At the PBEsol level, TaMnB4 (R3m) (+1% biaxial strain in the (0001) plane) shows a mean atomic volume of 9 Å^3/atom.
According to PBE+D3(BJ), HfSnS2Se2 (P3m1) has a calculated smallest direct gap of 1.323 eV.
At the SevenNet-0 (machine-learned potential) level, TiPdGe (P6̄2m, hexagonal) (-0.5% biaxial strain in the (0001) plane) shows a mean atomic volume of 16 Å^3/atom. As measured, unstrained TiPdGe (P-62m) has a volume of 15.52 Å³/atom (293 K, diffraction).
According to GW (G0W0@PBE), α-B (R-3m) (+1.5% uniaxial strain along [1-100]) has a calculated smallest direct gap of 2.552 eV. Experimentally, B (amorphous) has a smallest direct gap of 2.08 eV (298 K, onset of direct absorption, tentative assignment, 0.37 um film, optical absorption).
According to rSCAN, VW₃S₈ (Pmm2, orthorhombic) (at 8 GPa) has an electronic DOS in a window of about ±0.4 eV centered on the Fermi energy of 0.211 states/eV per atom.
At the PET-MAD-S 1.6 (machine-learned potential) level, Li₃In₂Bi₂ (C2/m, monoclinic) shows a lowest Γ-point phonon frequency excluding acoustic modes (imaginary reported as negative) of 26.94 cm⁻¹.
At the r²SCAN level, a 2D sheet of Ga₂TeSe (remark: doubtful) shows an IP of 5.8 eV.
At the r²SCAN level, TaNbSe5 (P2/m) shows an electronic DOS in a window of about ±0.4 eV centered on the Fermi energy of 0.561 states/eV per atom.
At the revPBE level, Sr2N (R-3m) shows an electronic DOS in a window of about ±0.2 eV centered on the Fermi energy of 0.318 states/eV per atom and a mean magnitude of the group velocity on the Fermi surface of 4.719 10⁵ m/s.
At the LDA level, wurtzite SiGe (P6₃mc, hexagonal) (remark: without LO-TO splitting) shows a highest-frequency Γ mode without LO–TO splitting of 413 cm⁻¹. As measured, Si0.5Ge0.5 (diamond-type random alloy, Fd-3m) has a highest zone-centre phonon of 490 cm⁻¹ (film, 300 K, Raman scattering).
At the rev-vdW-DF2 level, CoSbH₃ (Cmcm, orthorhombic) shows a heat of formation of 0.2 eV per atom.
According to vdW-DF2, NaLiNb₂O₆ (R3, rhombohedral) has an electron effective mass of 1.36 m₀.